First-principles data

## AgHF2 in R-3m
PBEsol results
calculated band gap: 1.41 eV

## ferroelectric sodium nitrite, -1% uniaxial strain along [010]
PBE results
static dielectric constant: 5.1
measured: unstrained NaNO2 (Imm2): static permittivity = 8

## CuCo5 in P-3m1
RPBE results
magnetic moment: 1.37 μB/atom

## RbAlO2 (rubidium aluminate) in Fd-3m
PET-MAD-S 1.6 (machine-learned potential) results
volume: 16.1 Å³/atom
measured: volume = 15.47 Å³/atom (diffraction)

## VTaH in Cm, +1.5% biaxial strain in the (001) plane
PBEsol results
density of states within about 0.2 eV of the Fermi level: 0.595 states/eV per atom
mean Fermi velocity: 4.676 10⁵ m/s
energy relative to the unstrained cell: 2.302 meV/atom
mean in-plane stress, positive in tension: 2.437 GPa

## Sn5Ge7 in C2
HSE06 results
calculated band gap: 0.22 eV

## wurtzite boron nitride, +3% uniaxial strain along [0001]
GW (G₀W₀@PBE) results
calculated smallest direct gap: 9.429 eV
measured: BN (hexagonal layered, P63/mmc): smallest direct gap = 6.36 eV (film, 300 K, photocurrent excitation spectroscopy)

## NbTi2N3 in P-3m1, -1.5% biaxial strain in the (0001) plane, other dimensions held
PBE results
remark: doubtful
energy relative to the unstrained cell: 10.58 meV/atom